Simulation summary

A neutral tungsten monovacancy (v_W) in ZrV4W in No. 216 (24-atom supercell, referenced to the pure elements) was studied in vdW-DF (remark: doubtful: it includes the strain energy of another functional's geometry), where its formation energy equals 4.57 eV.
europium hydride chloride in No. 129 was studied in DFT (r2SCAN), where its volume equals 18.6 Å³ per atom.
Mn substituting for V in scheelite-type ScVO4 in I41/a (1 in 4) was studied in DFT (LDA), where its calculated widest gap near the Fermi level equals 0.911 eV and its calculated gap between filled and empty levels equals 0.911 eV. Measurements on undoped ScVO4 (I41/amd) find an optical gap of 3.49 eV (77 K, lowest band of the luminescence excitation spectrum).
Within hybrid DFT (HSE06), cobalt replacing lithium (Co_Li) in LiNbO3-type lithium metatantalate (1 of 8 replaced) (remark: doubtful) is found to have a calculated widest gap near the Fermi level of 1.816 eV. When undoped LiTaO3 (R3c) is measured, the band gap is 4.7 eV.
RhCoNiAl3 in No. 156 was studied in DFT-PBEsol, where its volume equals 12.1 Å³ per atom.
Within DFT-PBEsol, lead replacing tin (Pb_Sn) in BaAu2SnS4 in No. 20 (1 of 4 replaced) is found to have a calculated gap between filled and empty levels of 0.185 eV.
Within DFT (LDA), a 2D sheet of GeBiTe3 in No. 162 (thickness 1 layer) is found to have a calculated smallest direct gap of 1.249 eV.
Within DFT (r2SCAN), a neutral In vacancy (site 2 of 2) in La12In3Al in P4/mmm (32-atom cell) is found to have a density of states within about 0.4 eV of the Fermi level of 1.282 states/eV per atom.
Within r2SCAN-L, a neutral indium monovacancy (V_In) in mercury thioindate in No. 141 (supercell of 28 atoms) is found to have a net spin moment of the cell of 3 μB and a largest spin moment on one atom of 0.313 μB.
Within MACE-MPA-0 (machine-learned potential), the (11-20) surface of Ca4Ag2ZnGa in R-3m (12.8 Å film) is found to have a surface energy of 0.57 J/m².
Li2Pb2S3 in No. 12 was studied in GAM, where its electron effective mass equals 0.36 electron masses.
Within DFT (LDA), the PtAl3 (100) surface in No. 62 (10.2-Å-thick slab) is found to have a density of states within about 0.2 eV of the Fermi level of 0.370 states/eV per atom.